First-principles data

We ran PET-OMAD-S (machine-learned potential) on Ga5Al3Sb8 in Amm2 and found that its shear modulus (VRH average) is 27.31 GPa, its polycrystalline Young's modulus (Hill) is 68.94 GPa, its ν (Hill average) is 0.262, its calculated Vickers hardness (empirical relation) is 4.123 GPa, its longitudinal wave velocity of the polycrystalline aggregate is 4.089 km s⁻¹ and its vt (polycrystal) is 2.321 km s⁻¹.
We ran optB88-vdW on NaRa2O6Br in Fm-3m (remark: without LO-TO splitting) and found that its ω_max(Γ) is 580 cm-1.
We ran GLLB-SC on MgAs2 in I4122 and found that its computed bandgap is 1.63 eV.
When BeZn3O4 in I-42m is calculated with optB86b-vdW+U, the computed minimum direct band gap is 2.152 eV.
We ran MS-B86bl on SrPt2In2 in I4/mmm and found that its mean density of states in a window of roughly ±0.2 eV centred on EF is 0.499 states/eV per atom.
When V2MoAu in P4/mmm (on the lattice of Ti2MoAu) is calculated with HSEsol (remark: without LO-TO splitting), the ω_max(Γ) is 269 cm-1.
When In2AlGa3As6 in P1 (on the lattice of In2AlGa3P6) is calculated with PBEsol (remark: without LO-TO splitting), the ω_max(Γ) is 410 cm-1.
When MgHgCd2Te4 in Cm is calculated with PET-OMat-S (machine-learned potential), the shear modulus (VRH average) is 12.82 GPa, the polycrystalline Young's modulus (Hill) is 34.09 GPa, the maximum phonon frequency at Γ (simulation cell) is 237.9 cm-1, the ν (Hill average) is 0.330, the longitudinal wave velocity of the polycrystalline aggregate is 3.020 km s⁻¹ and the vt (polycrystal) is 1.522 km s⁻¹.
When Mo3Rh in Pm-3n (on the lattice of Nb3Rh) is calculated with LDA, the mean density of states in a window of roughly ±0.2 eV centred on EF is 1.469 states/eV per atom.
When Ag3SbO4 in P-43n (+2% uniaxial strain along [110], other dimensions held) is calculated with LAK, the mean density of states in a window of roughly ±0.4 eV centred on EF is 0.326 states/eV per atom.
We ran PBEsol on CaMoN2 in P63/mmc and found that its mean atomic volume is 11.0 Å^3/atom.
We ran mBEEF on Sn3Pb2Si3 in Amm2 and found that its mean density of states in a window of roughly ±0.2 eV centred on EF is 0.095 states/eV per atom.
We ran PBEsol on Mo2IrAl9 in P312 and found that its mean density of states in a window of roughly ±0.4 eV centred on EF is 0.334 states/eV per atom, its shear modulus (VRH average) is 83.10 GPa, its polycrystalline Young's modulus (Hill) is 209.4 GPa, its C11 is 240.7 GPa, its C12 is 102.3 GPa and its C13 is 86.78 GPa.
We ran TM on body-centered tetragonal Ga and found that its mean atomic volume is 17.0 Å^3/atom. Experiment gives Ga (Cmcm) a volume of 18.68 Å³/atom (257 K, diffraction).
When CoC2N2S2 in P-1 is calculated with rVV10 (remark: doubtful), the CBM effective mass is 2.01 m₀.
When ZrNi2Cd3 in P6/mmm is calculated with HSE03 (remark: without LO-TO splitting), the ω_max(Γ) is 278 cm-1.
We ran PBEsol on LuZr3In2 in P-3m1 (on the lattice of HfZr3In2) (remark: without LO-TO splitting) and found that its ω_max(Γ) is 209 cm-1.
When InGaAlAs3 in Imm2 (on the lattice of InGaAlP3) is calculated with DD-r2SCANH, the computed bandgap is 2.00 eV.
When ZnSiN2 in R3m is calculated with DD-r2SCANH, the computed bandgap is 2.39 eV.
When CaCdO2 in R-3m is calculated with PBEsol on HSE06 bands + SOC, the mean mobility of electrons over crystal directions at 300 K is 198.8 cm2/V·s, the electron mobility (⊥ c, 300 K) is 195.6 cm2/V·s and the electron mobility along the c axis at 300 K is 205.3 cm2/V·s.
When HfTaPdSb3 in I212121 is calculated with HSE06, the computed bandgap is 0.00 eV.
We ran HISS on MoCu2Al in P63/mmc and found that its mean density of states in a window of roughly ±0.2 eV centred on EF is 0.346 states/eV per atom, its spin polarization P close to the Fermi level is 27.37 % and its highest spin moment of any atom is 1.877 μ_B.
We ran HSEsol on Mo2Pt3Ni in P-6m2 (remark: doubtful: the cells may be in different spin or electronic states, so their differences needn't come from the stated change; without LO-TO splitting) and found that its ω_max(Γ) is 251 cm-1.
We ran LAK on LaAlCl6 in Fm-3m and found that its computed minimum direct band gap is 4.498 eV.